DFT results

Ag (Fm-3m), (001) surface, 16.0 Å film; r2SCAN; calculated E_gap: 0.00 eV; vs expt.: bulk Ag (Fm-3m): band gap = 0 eV (a metal, no gap)
NiFeMn (I4mm, no. 107); r2SCAN+rVV10; magnetic moment: 2.14 μ_B/atom
face-centered cubic Co, (111) slab, 6.1 Å thick film; PBE; mean nearest-neighbour (NN) spacing: 2.457 angstrom; z_max − z_min of the slab's atomic positions: 3.986 angstrom; shortest interatomic distance: 2.457 angstrom
NbTiSr₂O₆ (P4/mmm, no. 123); r2SCAN; unit-cell parameter a: 5.616 angstrom; c: 3.985 angstrom; calculated density: 5.445 g/cc; mean nearest-neighbour (NN) spacing: 2.148 angstrom; average bond length from Sr to its 12 closest atoms: 2.811 angstrom
AlSc₂YN₄ (R3m, no. 160), neutral vacant Al site (Va_Al), supercell size: 32 atoms, reference: pure elements; SevenNet-0+D3(BJ) (machine-learned potential); formation energy: 7.57 eV
Al₄Sr (I4/mmm, no. 139), Ba on the Sr site (Ba_Sr), 1-in-5 replacement; PBEsol; ΔE_sub: -0.11 eV
CdZn₄S₄Se (Cm, no. 8); PET-MAD-S 1.6 (machine-learned potential); arithmetic mean of the Voigt and Reuss shear moduli: 28.42 GPa; Young's modulus (Voigt–Reuss–Hill average): 74.90 GPa; highest zone-center phonon frequency of the computed cell: 326.3 cm⁻¹; ΔE_mix vs. Imm2 Cd₅S₄Se and Imm2 Zn₅S₄Se: 7.895 meV/atom; VRH Poisson's ratio: 0.318; longitudinal wave velocity of the polycrystalline aggregate: 4.841 km s⁻¹
HfZrNbN3 (Imm2), (010) surface, 6.8 Å film; PBE; γ_surf: 1.39 J m-2
MoW₂TeS₂Se₃, ultrathin sheet; PBE (remark: doubtful); CBM depth below vacuum: 3.94 eV
Pr2O2Se (P-3m1); PBEsol; calculated E_gap: 0.00 eV
HfSiC₂ (P6₃mc, no. 186), Sb on the Si site (Sb_Si), 1 in every 8, with +0.8% equibiaxial strain parallel to (0001) in the ordered crystal's frame; PBE; calculated maximum bandgap in the neighbourhood of the Fermi energy: 0.840 eV; calculated E_gap (HOMO-LUMO): 0.000 eV
Sc2InAlO6 (R3); MACE-MPA-0 (machine-learned potential); mean atomic volume: 11.4 A^3/atom
PbSb2Te4 (R-3m), sheet, 2 layers; LDA; cleavage energy E_cl: 0.31 J m-2
VWS₂Te₂ (P3m1, no. 156); PBE+D3(BJ); unit-cell parameter a: 3.325 angstrom; c: 12.60 angstrom
Al₂GaBSb₄ (P3m1, no. 156), Ge on the Al site (Ge_Al) (site 1 of 2), 1-in-8 replacement; PBEsol; average DOS within approximately ±0.4 eV of the Fermi level: 0.137 states/eV per atom
MgO, (001) slab, 10.4 Å thick film; PBE; calculated E_gap: 3.73 eV; vs expt.: bulk MgO (Fm-3m): band gap = 7.8 eV
AlGa₂P₃ (Imm2, no. 44); r2SCAN; calculated E_gap: 1.91 eV
CrLi₂O₃ (Cc, no. 9), (010) slab, 8.4 Å thick film; PBE; mean nearest-neighbour (NN) spacing: 1.827 angstrom; z_max − z_min of the slab's atomic positions: 9.111 angstrom; shortest interatomic distance: 1.610 angstrom
PdCoAs (Pnma, no. 62); PBE; average DOS within approximately ±0.4 eV of the Fermi level: 0.484 states/eV per atom
C15 Cr₂Nb (Fd3̄m, no. 227), Ta on the Nb site (Ta_Nb), 1-in-8 replacement; AM05 (remark: doubtful: it includes the strain energy of another functional's geometry); ΔE_sub: -0.25 eV
ZrTiSn2S8 (P2), sheet, 2 layers; MACE-MPA-0+D3(BJ) (machine-learned potential); cleavage energy E_cl: 0.46 J m-2
NbLi₂SbO₆ (R3, no. 146), neutral vacant Nb site (Va_Nb), 40-atom host supercell; PBE; net spin magnetization integrated over the cell: 5.001 μ_B; maximum local spin moment: 0.556 μ_B
PtS₂ (P3̄m1, no. 164), ultrathin sheet, 1-layer; LDA+SOC; CBM depth below vacuum: 4.80 eV
TaMn (Cmmm), (100) surface, 8.0 Å film; PBE; mean nearest-neighbour (NN) spacing: 2.541 angstrom; z_max − z_min of the slab's atomic positions: 6.421 angstrom; shortest interatomic distance: 2.481 angstrom